Calculated properties

crystal	symmetry	functional	volume [Å³/atom]	experiment
TlGaSe2	I4/mcm, no. 140	r2SCAN meta-GGA	26.7	volume = 26.01 Å³/atom (diffraction)
ZnCd7S2Se2Te4	Pm, no. 6	Stillinger-Weber (force field)	29.2	-
B33 ZrNi	-	DFT (PBE)	16.8	volume = 16.65 Å³/atom (diffraction)
InZrCN	P4/mmm	PET-MAD-S 1.6 (machine-learned potential)	12.8	-